DFT results

Within GGA-PBE, cubic Cs3Sb [No. 225] (-2.4% [110] uniaxial strain) (remark: doubtful) is found to have a directional harmonic mean hole mass ⟨1/mh*⟩⁻¹ of 0.630 mₑ.

Within PBE+D3(BJ), the copper gallium sulfide CuGaS2 [No. 123] (-0.8% [001] uniaxial strain) (remark: without LO-TO splitting) is found to have an ω_max(Γ) of 344 cm-1. In the lab, unstrained CuGaS2 (chalcopyrite, I-42d) shows a highest zone-centre phonon of 372 cm⁻¹ (Raman spectroscopy).

Within GGA-PBE, ordered InAs0.5Sb0.5 [No. 115] is found to have a heat of formation of -0.16 eV/atom.

Within GGA-PBE, TiTaSi2 [P-6m2] is found to have a heat of formation of -0.37 eV/atom.

Within GFN1-xTB (tight binding), Mo4Se7S [Cm] (remark: doubtful: it relaxed to a cell whose proportions differ from the given one's by over 8%) is found to have a directional harmonic mean hole mass ⟨1/mh*⟩⁻¹ of 1.276 mₑ.

ordered AlP0.625As0.375 [No. 6] (lattice fixed to that of Ga8P5As3) was studied in GGA-PBEsol (remark: doubtful), where its CBM effective mass equals 0.32 mₑ.

Ge3Si2C [P3m1] (-1% biaxial strain in the (11-20) plane) was studied in GGA-PBEsol, where its a equals 3.693 Å, its cell length c equals 9.055 Å, its density equals 4.405 g/cc, its mean nearest-neighbour distance equals 2.152 Å, its shortest Si–X distance (X in the first shell) equals 1.883 Å and its maximum first-shell bond length around silicon equals 2.386 Å.

Within PBE0@PBE, Ge2SiN4 [Cc] (-1.5% biaxial strain in the (001) plane) is found to have a theoretical Eg (direct) of 5.159 eV.

Within GGA-PBEsol, tetragonal perovskite TiPbO3 (remark: doubtful: it includes the strain energy of another functional's geometry) is found to have a heat of formation of -2.35 eV/atom. When TiPbO3 (P4mm) is measured, the formation enthalpy is -1198.7 kJ/mol, or -2.4847 eV/atom (macedonite, 298.15 K).

Within GGA-PBEsol, the magnesium iron oxide MgFe2O4 [No. 141] (-0.8% [100] uniaxial strain) is found to have a volume per atom of 10.7 Å^3/atom. As measured, unstrained MgFe2O4 (P4122) has a volume of 9.98 Å³/atom (diffraction).

the aluminum indium gallium oxide AlInGa2O6 [No. 164] was studied in PBEsol+D3, where its theoretical Eg (direct) equals 2.167 eV.

Cs2Co2P2O7 [Imm2] was studied in PBE+U, where its a equals 5.828 Å, its unit-cell edge length b equals 9.454 Å and its cell length c equals 8.427 Å.

Within GFN1-xTB (tight binding), wurtzite BN (ε_biax = -2.25% in the (0001) plane) is found to have a volume per atom of 5.7 Å^3/atom. In experiments on unstrained BN (F-43m), the volume is 5.91 Å³/atom (diffraction).

the zinc tin sulfide Zn2SnS3 [No. 164] was studied in GGA-PBEsol, where its theoretical band gap equals 0.00 eV.

In2Sb2SeTe5 [Cm] (on the lattice of Bi2Sb2SeTe5) was studied in DFT-LDA (remark: doubtful), where its DOS within ~0.2 eV of EF equals 0.198 states/eV per atom.

HgMgSeTe [No. 160] was studied in PBE+D3(BJ) (remark: without LO-TO splitting), where its ω_max(Γ) equals 262 cm-1.